First-principles data

Calculations on MoCuSi (P4/nmm) with r2SCAN meta-GGA yield a formation energy of -0.18 eV per atom.
Calculations on Zr3HgC2Sb2 (R-3m) with r2SCAN meta-GGA yield a formation energy of -0.70 eV per atom.
Calculations on TiAl8C7 (R-3m) with r2SCAN meta-GGA yield a formation energy of -0.28 eV per atom.
With r2SCAN+rVV10, we obtain for Bi14SnTcAs8S12 (P3m1) a formation energy of -0.20 eV per atom.
Measurements on Tl2S (R-3) find a formation enthalpy of -22.7 kcal/mol, or -0.328 eV/atom (298 K). Calculations on Tl2S (Cmce) with r2SCAN+rVV10 yield a formation energy of -0.41 eV per atom.
With r2SCAN meta-GGA, we obtain for Y7Th2C3N3F6 (Cm) a formation energy of -2.42 eV per atom.
Calculations on PbGe51 (P1) with r2SCANh yield a formation energy of 0.06 eV per atom.
With r2SCAN meta-GGA, we obtain for Bi3PtGe2O11 (Pc) a formation energy of -1.35 eV per atom.
Calculations on Th3ON2Te2 (P-4m2) with r2SCAN+rVV10 yield a formation energy of -2.41 eV per atom.
With r2SCAN meta-GGA, we obtain for Mn2Fe3Ga3 (Pmmm) a formation energy of -0.13 eV per atom.
With r2SCAN meta-GGA, we obtain for Sr8Ca8Y7Ru8O45(BO3) (P1) a formation energy of -2.66 eV per atom.
With r2SCAN meta-GGA, we obtain for CaBe2N2 (P4/mbm) a formation energy of -1.23 eV per atom.
Calculations on CsHf2Sb2N (P4/mmm) with r2SCAN meta-GGA yield a formation energy of -0.99 eV per atom.
With r2SCAN+rVV10, we obtain for Ca3BiI3 (P2_1/m) a formation energy of -1.58 eV per atom.
With r2SCAN+rVV10, we obtain for Ba2AuO3 (Immm) a formation energy of -2.10 eV per atom.
Calculations on LuMg2Rh2 (I4/mmm) with r2SCAN meta-GGA yield a formation energy of -0.66 eV per atom.
With HSEsol, we obtain for In32Sn8GeS31 (P1) a formation energy of -0.55 eV per atom.
Measurements on FeO (Fm-3m) find a formation enthalpy of -272 kJ/mol (powder, tabulated thermochemical value). Calculations on FeO (C2/m) with r2SCAN meta-GGA yield a formation energy of -1.22 eV per atom.
Calculations on CaMgO2 (R-3m) with r2SCAN meta-GGA yield a formation energy of -3.02 eV per atom.
Measurements on NaCrO2 (R-3m) find a formation enthalpy of -876.5 kJ/mol (hexagonal, 298 K). With HSE06 hybrid DFT, we obtain for O3-type NaCrO2 a formation energy of -2.18 eV per atom.
With r2SCAN meta-GGA, we obtain for Sr3MoO6 (R-3) a formation energy of -2.86 eV per atom.
With r2SCAN meta-GGA, we obtain for Ni9SiTe2 (I4/mmm) a formation energy of -0.05 eV per atom.
With r2SCAN meta-GGA, we obtain for Na7Mg8Au7HfSn3Sb2O28 (P1) a formation energy of -1.94 eV per atom.
With r2SCAN+rVV10, we obtain for Y8Bi5Sn3Te24 (Cm) a formation energy of -0.92 eV per atom.